Simulation summary

tungsten platinum sulfide WPtS4 (space group P-3m1, #164) / rev-vdW-DF2 / density of states within about 0.2 eV of the Fermi level 0.194 states/eV per atom
lanthanum lead oxide La4Pb2O (space group I4/mmm, #139) / LAK (remark: doubtful: it includes the strain energy of another functional's geometry) / energy of formation -1.38 eV per atom
strontium ruthenium iron phosphide SrRuFeP2 (space group I-4m2, #119) / PET-OMat-S (machine-learned potential) (remark: without LO-TO splitting) / top optical phonon 411 cm⁻¹
Mo-Co-Ni compound MoCo2Ni (space group I-4m2, #119) / SevenNet-l3i5 (machine-learned potential) / volume 11.8 Å³ per atom
scandium zinc nitride Sc3ZnN (space group Cmcm, #63) / MACE-MPA-0 (machine-learned potential) (remark: without LO-TO splitting) / top optical phonon 393 cm⁻¹
C6H3Cl3 (space group C2/c, #15) / rVV10 / volume 14.1 Å³ per atom
AlAsIn3P3 (space group Cm, #8), +2.4% equibiaxial strain in (010), other strain components zero / HSE06@PBE / calculated smallest direct gap 1.162 eV
V-Al-Ga compound V4AlGa (space group Cmmm, #65) / DFT-LDA / density of states within about 0.2 eV of the Fermi level 0.874 states/eV per atom
CuGeO3 (space group R3c, #161) / DFT-LDA (remark: doubtful: the run may have ended in a false, metastable or unconverged electronic or spin state) / density of states within about 0.2 eV of the Fermi level 0.851 states/eV per atom / largest spin moment on one atom 0.000 μB
Cu-Ir-Cd compound Cu3IrCd8 (space group Pm-3m, #221) / HISS (remark: without LO-TO splitting) / top optical phonon 169 cm⁻¹
indium gallium aluminum arsenide InGa2AlAs4 (space group I-4, #82), same cell size and shape as InGa2AlP4 / DFT (PBEsol) / calculated band gap 1.19 eV
Ru-Co-Pt-Ni compound RuCo2Pt5Ni2 (space group P2/m, #10) / r2SCAN meta-GGA (remark: doubtful) / bulk modulus 239 GPa
As6Ca4Cu8GeSi (space group I-42m, #121) / r2SCAN meta-GGA / density of states within about 0.4 eV of the Fermi level 0.268 states/eV per atom
CoCu4S7Si2 (space group C2, #5) / MACE-MPA-0 (machine-learned potential) (remark: not the ground state) / energy of formation -0.42 eV per atom
calcium magnesium mercury phosphide Ca2MgHgP4 (space group I-4m2, #119) / MACE-MPA-0 (machine-learned potential) (remark: without LO-TO splitting) / top optical phonon 296 cm⁻¹
tantalum germanide Ta8Ge (space group I4/mmm, #139) / r²SCAN+rVV10 / calculated band gap 0.00 eV
Mn-Fe-Co-Ni compound Mn3Fe3Co2Ni2 (space group P4mm, #99) / SevenNet-l3i5 (machine-learned potential) / volume 10.9 Å³ per atom
vanadium nickel telluride VNi2Te6 (space group C2/m, #12), P = 1.5 GPa / r²SCAN+D3(BJ) / calculated band gap 0.00 eV
Nb4Mn4Ni4Tl3Ga (space group P-43m) / DFT-LDA (remark: not the ground state; doubtful) / volume 14.0 Å³ per atom
MgHg2Zn3Te6 (space group Pmm2), at 4 GPa / DSH+SOC / calculated smallest direct gap 1.701 eV
FeC4O4 (space group Ibam), -2% uniaxial strain along [100] / r²SCAN0 / calculated band gap 4.19 eV
AsSbY2 (space group P3m1, #156) / MACE-MPA-0 (machine-learned potential) / volume 27.8 Å³ per atom
Fe-Ir-Cu compound FeIr6Cu (space group P4/mmm, #123) / r2SCAN meta-GGA / density of states within about 0.2 eV of the Fermi level 1.017 states/eV per atom / spin polarisation near the Fermi level 1.29 % / largest spin moment on one atom 3.221 μB
calcium zirconium lead oxide Ca2ZrPbO6 (space group P21/c, #14), same cell size and shape as Sr2ZrPbO6 / r2SCAN meta-GGA / median energy of the optical transitions 6.976 eV
MgHgSe2 (space group Cm) / HSE06 hybrid DFT / calculated band gap 1.12 eV
CuAl2-type FeGe2 / HSE06 hybrid DFT / density of states within about 0.2 eV of the Fermi level 0.219 states/eV per atom / spin polarisation near the Fermi level 45.34 % / largest spin moment on one atom 2.559 μB [experiment: ordered moment 1.2 μB (tetragonal Al2Cu type, for Fe)]
SrCu2SiS4 (space group I-42m) / DFT (PBEsol) / energy of formation -0.92 eV per atom
MgPb4S3Se2 (space group I4mm, #107), +4.5% shear deformation between [100] and [001] / r2SCAN meta-GGA (remark: doubtful: the cells may differ in a second way, such as a distortion that only some of them made, so their differences needn't come from the stated change) / mean electron mass 0.33 electron masses
CaCoF5 (space group C2/m), -2% biaxial strain in the (001) plane / DFT (PBEsol) / volume 14.0 Å³ per atom
C2Ge2TiZr3 (space group P3m1, #156) / PET-MAD-S 1.6 (machine-learned potential) / bulk modulus 149 GPa
W-Mo-Ni compound W2MoNi (space group Fm-3m, #225) / BEEF-vdW / energy of formation 0.26 eV per atom
Ru-Co-Ni compound Ru4CoNi3 (space group Imm2, #44), P = 20 GPa / DFT (PBEsol) / lattice constant a 2.563 Å / lattice constant b 15.88 Å / lattice constant c 4.439 Å / density 11.75 g/cm³ / mean distance to the nearest neighbour 2.466 Å / shortest distance from Ru to its first shell of neighbours 2.456 Å